First-principles data

Formula  Symmetry  Case  Theory  Remark  Result  experiment
C15 HfV2  Fd-3m  -  HSE06  -  energy of formation -0.1 eV/atom  -
K2Mo2O7  P-1  -  RPBE  it relaxed far from the starting structure  lattice constant a 7.518 Å; lattice constant b 7.680 Å; lattice constant c 7.951 Å; cell angle α 75.96 degrees; cell angle β 72.13 degrees; cell angle γ 87.46 degrees  -
Pb2O3  P2_1/c  -  LDA  -  lattice constant a 7.480 Å; lattice constant b 5.610 Å; lattice constant c 7.702 Å; cell angle β 112.90 degrees  -
tetragonal BiOCl  P4/nmm  on the r2SCAN+rVV10 structure  HSE06  -  theoretical band gap 3.6 eV  band gap 3.46 eV (experimental value quoted from Springer Materials)
Ag2Nb(S2)(P2S6)  Pnma  -  r2SCAN0  -  volume 22 Å³/atom  volume 20.92 Å³/atom (diffraction)
NaCl-type CsF  -  -  RPBE  -  static permittivity 16  static permittivity 7.27 (4.2 K)
Cr5Ge3  I4/mcm  -  B3LYP  -  volume 16 Å³/atom  -
ferroelectric LiTaO3  R3c  -  HSE06  -  energy of formation -2.8 eV/atom  formation enthalpy -1419.2 kJ/mol, or -2.9418 eV/atom (hexagonal, 298 K)
Na2ZnGe2S6  Cc  -  PBEsol  -  energy of formation -0.7 eV/atom  -
tetragonal BaMoO4  -  at the r2SCAN geometry  evGW0  -  theoretical least direct gap 6.97 eV  optical gap 4.47 eV (scheelite, powder, ball-milled 30 min at 850 rpm, crystallite size 27 nm, UV-Vis absorption)
Heusler Co2TiAl  Fm-3m  -  AM05  -  energy of formation -0.6 eV/atom  formation enthalpy -220 kJ/mol, or -0.57 eV/atom (powder, 298 K, high-temperature direct synthesis calorimetry)
B2 ZrCo  Pm-3m  -  rev-vdW-DF2  -  spin moment of Zr 0.00 μB; spin moment of Co 0.58 μB  -